Calculated properties

r2SCAN+rVV10 run on monoclinic ordered Hg₀.₅Cd₀.₅Te₀.₂S₀.₈ in P2₁ finished: formation energy = -0.47 eV per atom
r2SCAN+rVV10 run on monoclinic S₂Se₂SnSr₃ in Cm finished: formation energy = -1.94 eV per atom
r2SCAN run on tetragonal BaMgSi (001) surface in P4/nmm finished: work function = 1.58 eV
HSE06 run on orthorhombic F₇KZnZr in Cmcm finished: calculated least direct gap = 8.28 eV
r2SCAN run on monoclinic Cs₃I₉Y₂ in C2/c finished: volume = 48.4 Å³ per atom [experiment: Cs3I9Y2 (P63/mmc): volume 46.51 Å³/atom (diffraction)]
PBEsol run on monoclinic BCrGe₁₅Nb₃₁ in Cm finished: density = 8.50 g/cm³, energy above competing phases = 35 meV/atom, states at Fermi level = 0.44 per eV per atom
r2SCAN+rVV10 run on chalcopyrite As₂MgSi finished: shear modulus = 32 GPa, Young's modulus = 82 GPa
r2SCAN run on tetragonal CoNd₂O₄ (001) surface in I4/mmm finished: surface energy = 1.11 J/m²
r2SCAN run on Al5B8 in I4/mmm finished: formation energy = 0.33 eV per atom
HSE06 with spin-orbit coupling where it matters, averaged at 300 K, over all directions run on chalcopyrite AgAlTe₂ finished: mean hole mass in HSE06 = 0.51 mₑ
r2SCAN run on rhombohedral GeHfSc₂Se₆ in R3̄ finished: bulk modulus = 43 GPa
r2SCAN run on tetragonal Mn₂RuV₅ in P4/mmm finished: net magnetic moment = 0.08 μB per atom
r2SCAN run on cubic NaO₃Ta in Pm3̄m finished: density = 6.82 g/cm³, cohesive energy = 6.39 eV/atom [experiment: NaO3Ta (Pnma): density 7.127 g/cm³ (single crystal)]
r2SCAN+rVV10 run on triclinic F₁₆SeW₃ in P1̄, neutral W vacancy, W-rich regime finished: formation energy = 4.68 eV
r2SCAN+rVV10 run on CdIn31P31Te in R3m finished: bulk modulus = 69 GPa
r2SCAN+rVV10 run on trigonal Mg₅Sc₁₀Se₃Te₂₁Zr₂ in P3m1, without spin polarization finished: density = 4.81 g/cm³, cohesive energy = 4.32 eV/atom